Calculated properties

Compound  Space group  Case  Functional  Result  observed
(010)-oriented LuGa surface  Cmcm  -  PBE  surface energy γ 0.92 J m-2  -
Tl3AgO2F4  P21/m  (001) surface  r²SCAN+rVV10  surface energy γ 0.37 J m-2  -
BiTiO₃Cl  C2/m  -  r²SCAN+rVV10  net magnetization 0.00 Bohr magnetons per atom  -
(0001)-oriented beta-Ti₆Sn₅ surface  -  -  r²SCAN+rVV10  surface energy γ 1.64 J m-2  -
CdI2-type GeI2  P-3m1  -  DD-r²SCANH with spin-orbit coupling  calculated band gap 2.66 eV  band gap = 2.59 eV (optical measurement)
Mg₂ScAlO₅  P6₃/mmc  -  DD-r²SCANH  calculated band gap 7.34 eV  -
UGaSi  Imma  -  r2SCAN  net magnetization 0.00 Bohr magnetons per atom  -
MgSb₂Te₄  C2/m  -  r²SCAN+rVV10  enthalpy of formation -0.37 eV atom⁻¹  -